At the LDA level, wurtz-stannite AgCd$_2$GaSe$_4$ shows a calculated band gap of 0.4 eV. Measurements on it find a band gap of 1.7 eV (293 K, optical absorption edge).
According to r²SCAN, monoclinic MgCd$_5$Hg$_2$Se$_8$ (#8) has a hole effective mass (harmonic mean over directions) of 0.182 m_0 and a ΔH$_{mix}$ relative to Cd$_3$HgSe$_4$ (R3m) and Mg$_3$HgSe$_4$ (R3m) of 0.699 meV atom⁻¹.
According to LDA, a neutral O interstitial in TiMo2SiC4 (P3m1) (32-atom cell, from the pure elements) (remark: doubtful: it includes the strain energy of another functional's geometry) has a defect formation energy of -2.2 eV.
At the MS-B86bl level, Ir substituting for Pt ($\mathrm{Ir_{Pt}}$) in trigonal Rh$_2$Pt (#164) (1-in-9 replacement) shows a near-Fermi-level density of states (DOS, window half-width ≈ 0.4 eV) of 1.428 states/eV per atom.
At the MACE-MPA-0 (machine-learned potential) level, monoclinic BiSb$_3$S$_8$ (#8) (remark: doubtful: it includes the strain energy of another functional's geometry) shows a formation enthalpy of -0.2 eV atom⁻¹.
According to r2SCAN+rVV10, Fe substituting for Ta in Ta2SnO6 (C2/c) (1 in 8) (remark: doubtful: it includes the strain energy of another functional's geometry) has an energy of substitution of 7.6 eV.
At the HSE06 level, Sn substituting for Zr ($\mathrm{Sn_{Zr}}$) in monoclinic ZrTi$_2$TaN$_4$ (#10) (1-in-4 replacement) (remark: doubtful: it includes the strain energy of another functional's geometry) shows an energy of substitution of 6.7 eV.
According to MN12-SX, orthorhombic Cd$_3$HgTe$_4$ (#25) has a calculated largest E$_g$ near the Fermi energy of 1.042 eV and a calculated energy gap between occupied and unoccupied states of 1.042 eV. In the lab, Cd0.75Hg0.25Te (alloy, F-43m) shows an optical gap of 1.15 eV (film, electrodeposited as x = 0.72, annealed at 300 C with Hg loss, optical absorption).